First-principles data

crystal  space group  case  method  remark  volume per atom [Å³ per atom]  measured
Al4Bi2AsSb  P-42m, #111  -  LDA  -  28.0  -
cubic SrTiO3  Pm-3m, #221  at 8 GPa  rigid-ion Morse (force field)  -  11.6  SrTiO3 (Pm-3m) at ambient pressure: volume 11.91 Å³/atom (diffraction)
InLiO  P4/mmm, #123  -  MACE-MPA-0 (machine-learned potential)  -  13.6  -
Ga4P3As  Amm2, #38  -  r²SCAN  -  20.8  -
ScInO3  R3c, #161  (0001)-plane biaxial strain: -4.5%  PBE  -  12.0  -
CdHg4S5  R3m, #160  -  PBE  -  27.0  -
ZrTiCu2  Amm2, #38  (100)-plane biaxial strain: -0.8%  PBEsol  -  15.4  -
TiNiSi2  P4/mmm, #123  +3% uniaxial strain parallel to [001]  MACE-MPA-0 (machine-learned potential)  -  12.6  -
Pt10PbSnSi2  Pmmm, #47  -  PBEsol  -  16.0  -
beta-Sb2O3  -  (010)-plane biaxial strain: +1%  PBEsol  -  16.8  unstrained Sb2O3 (Pccn): volume 16.50 Å³/atom (diffraction)
CaAl2HfO6  P4/mmm, #123  at 6 GPa  PET-OMAD-S (machine-learned potential)  -  9.4  -
Ga2In2AsSb3  Pm, #6  -  MACE-MPA-0 (machine-learned potential)  -  31.4  -
MoGeSi  Pnma, #62  (001)-plane biaxial strain: +2.4%  PBEsol  -  15.3  -
t-ZrO2  -  (001)-plane biaxial strain: -1%  rigid-ion Morse (force field)  doubtful  10.8  unstrained ZrO2 (P42/nmc): volume 11.16 Å³/atom (diffraction)
2H-WSe2  -  -  SevenNet-l3i5+D3(BJ) (machine-learned potential)  -  20.0  volume 20.15 Å³/atom (diffraction)
Heusler LiAg2In  Fm-3m, #225  -  PBE+D3(BJ)  -  17.3  volume 17.72 Å³/atom (diffraction)